DFT results

As measured, SnO (P4/nmm) has a volume of 18.13 Å³/atom (296 K, diffraction). According to PBE+D3(BJ), alpha-SnO (P4/nmm) has a volume of 17.5 Å³ per atom.
According to r2SCAN+D3(BJ), GaIn₃SSeTe₂ (Cm, No. 8) has a volume of 30.7 Å³ per atom.
At the PET-OMAD-S (machine-learned potential) level, As₂HfMo (Imm2, No. 44) shows a volume of 17.4 Å³ per atom.
According to PBE, ordered BeSe₀.₅S₀.₅ (P4̄m2, No. 115) has a volume of 16.0 Å³ per atom.
According to PET-OMat-S (machine-learned potential), Fe₄Ni (I4/m, No. 87) has a volume of 11.6 Å³ per atom.
According to r²SCAN, LaPd2As2 (Fmmm) has a volume of 19.6 Å³ per atom.
According to LDA, SeTeZr (P3m1, No. 156) has a volume of 26.3 Å³ per atom.
At the PET-OMat-S (machine-learned potential) level, ordered W₀.₅Mo₀.₅Si₂ (C2/m, No. 12) shows a volume of 13.6 Å³ per atom.
According to PBE, BaPbV2Se6 (P-6m2) has a volume of 24.6 Å³ per atom.
Experiment gives AgGaO2 (Pna21) a volume of 13.59 Å³/atom (293 K, diffraction). According to PBEsol, alpha-AgGaO₂ (R3̄m, No. 166) has a volume of 11.9 Å³ per atom.
At the r²SCAN level, Cr₂HfN₈Ti₅ (I4/mmm, No. 139) (remark: not the ground state) shows a volume of 9.7 Å³ per atom.
At the PBE+D3(BJ) level, ordered W₀.₅Mo₀.₅Se₂ (Cc, No. 9) shows a volume of 19.8 Å³ per atom.
Experimentally, Mn2O7V2 (C2/m) has a volume of 12.85 Å³/atom (diffraction). At the r²SCAN level, β-Mn₂O₇V₂ (C2/m, No. 12) shows a volume of 12.4 Å³ per atom.
At the Stillinger-Weber (force field) level, ordered Hg₀.₇₅Zn₀.₂₅S (Amm2, No. 38) shows a volume of 23.7 Å³ per atom.
According to LDA, Au₃Sc (P6₃/mmc, No. 194) has a volume of 17.1 Å³ per atom.
At the PBE level, ordered AlP₀.₈As₀.₂ (I4̄, No. 82) shows a volume of 21.4 Å³ per atom.
Measurements on HNa (Fm-3m) find a volume of 14.53 Å³/atom (diffraction). At the rev-vdW-DF2 level, NaCl-type HNa shows a volume of 13.5 Å³ per atom.
According to MACE-MPA-0 (machine-learned potential), ordered Sn₀.₅Si₀.₅O₂ (I4̄, No. 82) has a volume of 18.6 Å³ per atom.
According to PET-OMat-S+D3(BJ) (machine-learned potential), Cd₂HgMg₂Se₅ (C2, No. 5) has a volume of 27.6 Å³ per atom.
In experiments on AgInTe2 (I-42d), the volume is 33.02 Å³/atom (diffraction). At the PBEsol level, AgInTe₂ (P4̄m2, No. 115) shows a volume of 33.0 Å³ per atom.
At the LDA level, GeN₄SiZn₂ (P2₁, No. 4) shows a volume of 10.5 Å³ per atom.
At the PET-MAD-S 1.6 (machine-learned potential) level, AgCuSn (I4/mmm) shows a volume of 18.4 Å³ per atom.
According to PBE, ordered Cs₀.₂₅K₀.₇₅Cl (R3̄m, No. 166) has a volume of 34.9 Å³ per atom.
Experimentally, Ba2N2Zn (I4/mmm) has a volume of 22.51 Å³/atom (diffraction). At the MACE-MPA-0 (machine-learned potential) level, Ba₂N₂Zn (I4/mmm, No. 139) shows a volume of 22.9 Å³ per atom.